DFT results

Compound  Symmetry  System  Theory  Remark  Result  expt.
monoclinic Ag$_{3}$GaIn$_{2}$Se$_{6}$  C2  neutral Se vacancy (VSe) (site 4 of 6), 24-atom cell  PBEsol  -  calculated largest energy gap near the Fermi level 0.594 eV; calculated HOMO-LUMO energy gap ΔE$_{HL}$ 0.594 eV  -
geikielite (MgO$_{3}$Ti)  -  -  HISS  -  calculated largest energy gap near the Fermi level 6.228 eV; calculated HOMO-LUMO energy gap ΔE$_{HL}$ 6.228 eV  band gap = 3.7 eV (298 K)
S$_{2}$Zr  -  Cl atom occupying a S lattice site (ClS) in a sheet, 1 in 24  HSE06  -  calculated largest energy gap near the Fermi level 1.969 eV; calculated HOMO-LUMO energy gap ΔE$_{HL}$ 0.000 eV  -
wurtzite-stannite Cu$_{2}$GeS$_{4}$Zn  Pmn2$_{1}$  As atom occupying a S lattice site (AsS) (site 1 of 3), 1 in 16  HSE06  -  calculated largest energy gap near the Fermi level 1.296 eV; calculated HOMO-LUMO energy gap ΔE$_{HL}$ 0.000 eV  undoped Cu2GeS4Zn (orthorhombic, Pmn21): band gap = 2.04 eV
monoclinic As$_{2}$Zn  -  Pb atom occupying a Zn lattice site (PbZn) (site 2 of 2), 1 in 8  HSE06  -  calculated largest energy gap near the Fermi level 0.462 eV; calculated HOMO-LUMO energy gap ΔE$_{HL}$ 0.462 eV  undoped As2Zn (monoclinic, P21/c): band gap = 1.05 eV (exciton optical spectroscopy)
M-NbO$_{4}$Y  -  Cd atom occupying a Nb lattice site (CdNb), 1 in 4  PBEsol  doubtful: the cell isn't fully relaxed  calculated largest energy gap near the Fermi level 2.752 eV; calculated HOMO-LUMO energy gap ΔE$_{HL}$ 0.000 eV  undoped NbO4Y (C2/c): optical gap = 4.1 eV (absorbance spectrum)
InGaAl2Sb4  I-4  Pb substituting for In, 1 in 5  PBEsol  -  calculated largest energy gap near the Fermi level 0.363 eV; calculated HOMO-LUMO energy gap ΔE$_{HL}$ 0.000 eV  -
w-BN  P6$_{3}$mc  Ni atom occupying a B lattice site (NiB), 1 in 36  BLYP  -  calculated largest energy gap near the Fermi level 3.713 eV; calculated HOMO-LUMO energy gap ΔE$_{HL}$ 0.463 eV  undoped BN (h-BN, P63/mmc): band gap = 5.97 eV (approximate)
Mo4SSe5Te2  P1  neutral Se vacancy (site 5 of 5), 24-atom cell  HSE06  -  calculated largest energy gap near the Fermi level 0.246 eV; calculated HOMO-LUMO energy gap ΔE$_{HL}$ 0.246 eV  -
Ag2V4O11  P-1  Ta substituting for V (site 2 of 2), 1 in 8  LAK  doubtful: the cells may differ in a second way, such as a distortion that only some of them made, so their differences needn't come from the stated change  calculated largest energy gap near the Fermi level 1.624 eV; calculated HOMO-LUMO energy gap ΔE$_{HL}$ 1.624 eV  Ag2V4O11 (C2/m): band gap = 2.0 eV (nanostructure, diffuse reflectance)
LiCoC4O4  P-43m  Ir substituting for Co, 1 in 4  HSE06  -  calculated largest energy gap near the Fermi level 4.878 eV; calculated HOMO-LUMO energy gap ΔE$_{HL}$ 4.878 eV  -
BeCd4Te5  Imm2  neutral Te vacancy (next to 2 Be and 2 Cd), 30-atom cell  BEEF-vdW  -  calculated largest energy gap near the Fermi level 1.224 eV; calculated HOMO-LUMO energy gap ΔE$_{HL}$ 1.224 eV  -
antarcticite (CaCl$_{2}$H$_{12}$O$_{6}$)  -  N atom occupying an O lattice site (NO) (3-fold site), 1 in 12  r2SCAN  -  calculated largest energy gap near the Fermi level 2.717 eV; calculated HOMO-LUMO energy gap ΔE$_{HL}$ 2.717 eV  -
IrPS3Se  P-1  Sb substituting for Se, 1 in 6  HSE06+D3(BJ)  -  calculated largest energy gap near the Fermi level 1.445 eV; calculated HOMO-LUMO energy gap ΔE$_{HL}$ 0.000 eV  -
InGa4Al3As8  Pm  -  HSE06  -  calculated largest energy gap near the Fermi level 1.472 eV; calculated HOMO-LUMO energy gap ΔE$_{HL}$ 1.472 eV  -
monoclinic AuBiO$_{6}$Sr$_{2}$  C2/m  Y atom occupying a Sr lattice site (YSr), 1 in 10  HSE06  -  calculated largest energy gap near the Fermi level 2.414 eV; calculated HOMO-LUMO energy gap ΔE$_{HL}$ 0.000 eV  -
trigonal CoLaO$_{6}$Po  P312  neutral O vacancy (VO), 27-atom cell  r2SCAN+rVV10  -  calculated largest energy gap near the Fermi level 1.037 eV; calculated HOMO-LUMO energy gap ΔE$_{HL}$ 1.037 eV  -
ScBiTe3  -  neutral Sc-on-Bi antisite in a sheet, 35-atom cell  r2SCAN+D3(BJ)-ATM  -  calculated largest energy gap near the Fermi level 1.609 eV; calculated HOMO-LUMO energy gap ΔE$_{HL}$ 1.609 eV  -
monoclinic GeHfO$_{8}$Ti$_{2}$  Cm  In atom occupying a Ti lattice site (InTi) (5-fold site), 1 in 6  HSE06  -  calculated largest energy gap near the Fermi level 2.934 eV; calculated HOMO-LUMO energy gap ΔE$_{HL}$ 2.934 eV; total magnetic moment per cell 1 μB; highest spin magnetic moment among all atomic sites 0.858 μB  -
monoclinic CuF$_{5}$Zn  C2/c  neutral Zn vacancy (VZn), 28-atom cell  HSE06  not the ground state; doubtful  calculated largest energy gap near the Fermi level 0.728 eV  -
monoclinic Ca$_{2}$MnSe$_{4}$Sn  P2/m  neutral Se vacancy (VSe) (next to 3 Ca, 1 Mn and 2 Sn), 32-atom cell  HSE06  -  calculated largest energy gap near the Fermi level 1.051 eV; calculated HOMO-LUMO energy gap ΔE$_{HL}$ 1.051 eV; total magnetic moment per cell 20 μB; highest spin magnetic moment among all atomic sites 4.696 μB  -
SnGeSi6  Amm2  -  r2SCAN  -  calculated largest energy gap near the Fermi level 0.232 eV; calculated HOMO-LUMO energy gap ΔE$_{HL}$ 0.232 eV  -
rhombohedral GeHfO$_{3}$  R3m  Ta atom occupying a Hf lattice site (TaHf), 1 in 9  rev-vdW-DF2  -  calculated largest energy gap near the Fermi level 3.301 eV; calculated HOMO-LUMO energy gap ΔE$_{HL}$ 0.236 eV  -
orthorhombic AuRbS$_{2}$Zn  Cmme  neutral Au antisite on the S site (AuS), 30-atom cell  HSE06  -  calculated largest energy gap near the Fermi level 1.391 eV; calculated HOMO-LUMO energy gap ΔE$_{HL}$ 0.000 eV  -
tetragonal AlAsGaSb  P-4m2  -  DD-r2SCANH  -  calculated largest energy gap near the Fermi level 1.226 eV; calculated HOMO-LUMO energy gap ΔE$_{HL}$ 1.226 eV  -
orthorhombic HgMgTe$_{2}$  Pmn2$_{1}$  Cd atom occupying a Hg lattice site (CdHg), 1 in 8  LDA  -  calculated largest energy gap near the Fermi level 0.553 eV; calculated HOMO-LUMO energy gap ΔE$_{HL}$ 0.553 eV  -
trigonal Se$_{6}$Sn$_{2}$Zr  P-3m1  Cl atom occupying a Se lattice site (ClSe) (site 3 of 3), 1 in 24  r2SCAN+D3(BJ)  doubtful  calculated largest energy gap near the Fermi level 0.381 eV  -
rhombohedral Cs$_{4}$F$_{12}$Fe$_{2}$KLi  R-3m  Mn atom occupying a Fe lattice site (MnFe), 1 in 4  DSH  doubtful  calculated largest energy gap near the Fermi level 8.914 eV  -
orthorhombic In$_{2}$N$_{6}$Sc$_{3}$Y  Amm2  neutral N vacancy (VN) (next to 1 In and 5 Sc), 24-atom cell  PBEsol  -  calculated largest energy gap near the Fermi level 0.708 eV; calculated HOMO-LUMO energy gap ΔE$_{HL}$ 0.000 eV  -
tetragonal AgAlTe$_{2}$  I-42d  Fe atom occupying an Al lattice site (FeAl), 10% Fe  B3PW91  -  calculated largest energy gap near the Fermi level 1.700 eV; calculated HOMO-LUMO energy gap ΔE$_{HL}$ 1.700 eV; total magnetic moment per cell 5 μB; highest spin magnetic moment among all atomic sites 3.615 μB  undoped AgAlTe2 (chalcopyrite, I-42d): band gap = 2.2 eV
monoclinic Al$_{4}$O$_{7}$Sr  C2/c  Zr atom occupying an Al lattice site (ZrAl) (site 1 of 2), 1 in 8  DD-r2SCANH  -  calculated largest energy gap near the Fermi level 4.995 eV; calculated HOMO-LUMO energy gap ΔE$_{HL}$ 2.998 eV; total magnetic moment per cell 1 μB  Al4O7Sr (C2/c): optical gap = 5.11 eV (powder, doped with 15% Dy3+, combustion synthesis, UV absorption)
trigonal HgS$_{3}$Te$_{3}$Zn$_{5}$  P3m1  -  HSE06  -  calculated largest energy gap near the Fermi level 0.309 eV; calculated HOMO-LUMO energy gap ΔE$_{HL}$ 0.309 eV  -